First-principles data

| Compound | Symmetry | System | expt. | Theory | Remark | E_f [eV atom⁻¹] |
|---|---|---|---|---|---|---|
| Ba₂SrCaS₄ | P2/m | - | - | PBEsol | - | -2.16 |
| MoCoNi₂ | I4/mmm | - | - | r²SCAN | doubtful: a missing or small moment may come from starting with too little spin, or none | 0.06 |
| HfTaS₃Se | Pm | freestanding sheet, 1L nanosheet | - | r²SCAN+D3(BJ) | - | -1.37 |
| Zr4IrPt3Ga2Al2 | Imm2 | - | - | r²SCAN | - | -0.98 |
| MgLa₂FeS₆ | R3̄ | - | - | r²SCAN | doubtful: it includes the strain energy of another functional's geometry | -1.55 |
| M-fergusonite LuNbO₄ | - | - | - | PBEsol | - | -3.25 |
| Zr3TiTe8 | R-3m | - | - | TM | doubtful: it includes the strain energy of another functional's geometry | -0.87 |
| RuCu6Ni2 | Immm | - | - | r²SCAN | - | 0.15 |
| YScSe2 | R3m | - | - | LDA | doubtful: it includes the strain energy of another functional's geometry | -1.80 |
| TlCuSe | P4/nmm | - | formation enthalpy = -81.37 kJ/mol, or -0.2811 eV/atom (298 K, EMF of cells with a Cu+ solid electrolyte) | MS0 | doubtful: it includes the strain energy of another functional's geometry | -0.17 |
| HfZrTi₂As₂ | Cmcm | - | - | AM05 | doubtful: it includes the strain energy of another functional's geometry | -1.01 |
| Li3PTe2Se2 | Pc | - | - | PBEsol | - | -0.59 |